Simulation summary

According to r2SCAN meta-GGA, copper at the zinc position (Cu_{Zn}) (next to 4 Al and 8 Zn) in Zn3Al (P4/mmm, #123) (1 in 24) (remark: doubtful) has a substitution energy of -0.29 eV.
According to HSE06 hybrid DFT, the (11-20) surface of Co2NiCu (P3m1) (7.4 Å film) has a total magnetic moment per atom of 1.25 μB/atom.
According to SevenNet-l3i5 (machine-learned potential), Ti3TaRu2 (P4/mmm, #123) has a heat of formation of -0.50 eV per atom.
According to HSEsol, Ag3Rh3Co6Al4 (Cm, #8) has a calculated band-gap energy of 0.00 eV.
At the HSE06 hybrid DFT level, niobium at the titanium position (Nb_{Ti}) in HfTi2B4 (Immm, #71) (1 in 10) shows a DOS near EF (about ±0.4 eV) of 0.214 states/eV per atom.
At the DFT (PBEsol) level, a neutral cesium vacancy defect (Vac_{Cs}) (next to 3 Br and 3 Cl) in Cs3ClBr2 (P-3m1, #164) (24-atom cell) shows a net magnetic moment of the simulation cell (spin only) of 0.993 Bohr magnetons and a largest atomic spin magnetic moment of 0.162 Bohr magnetons.
According to HSE06 hybrid DFT, Sr2N2I (P-1, #2) has a DOS near EF (about ±0.4 eV) of 0.227 states/eV per atom.
Experimentally, SrCaTa2N2O4 (alloy, I4/mcm) has a band gap of 2.35 eV (diffuse reflectance). According to AM05, SrCaTa2N2O4 (Pm, #6) has a calculated band-gap energy of 1.29 eV.
According to HSE03, a (001) slab of CoCrP2 (P2_1/m, #11) (17.3 Å film) (remark: doubtful: it includes the strain energy of another functional's geometry) has a surface energy per unit area of 2.16 J m-2.
According to rev-vdW-DF2, NbSnPtS6 (P3m1, #156) has a DOS near EF (about ±0.4 eV) of 0.231 states/eV per atom.
At the DFT (PBEsol) level, the (100) surface of Mg2TaN3 (Cmc21) (10.1 Å film) shows a surface energy per unit area of 1.27 J m-2.
At the N12 level, a neutral Rh vacancy (next to 2 Ir and 10 Rh) in IrRh7 (Fm-3m) (32-atom cell) shows a DOS near EF (about ±0.4 eV) of 1.435 states/eV per atom.
At the r2SCAN+D3(BJ) level, tin at the antimony position (Sn_{Sb}) (site 1 of 4) in a sheet of ordered Sb2Se1.5Te1.5 (12.5% Sn) (remark: doubtful) shows a work function of 5.16 eV.
According to DFT (PBEsol), a neutral Se vacancy in Cs2Mn3Se4 (Ibam) (36-atom cell) (remark: not the ground state; doubtful: it relaxed to a cell whose proportions differ from the given one's by over 8%) has a calculated widest band gap in the vicinity of the Fermi level of 0.218 eV and a calculated energy separation between the highest filled and lowest empty states of 0.000 eV.
At the HSE06 hybrid DFT level, a (001) slab of PtPd4Cu4 (I4/mmm, #139) (7.4 Å film) shows a calculated band-gap energy of 0.00 eV.
At the r2SCAN meta-GGA level, a film with its surfaces parallel to the (010) planes of Ni5Si (about 11 Å thick) (remark: doubtful) shows a work function of 4.39 eV.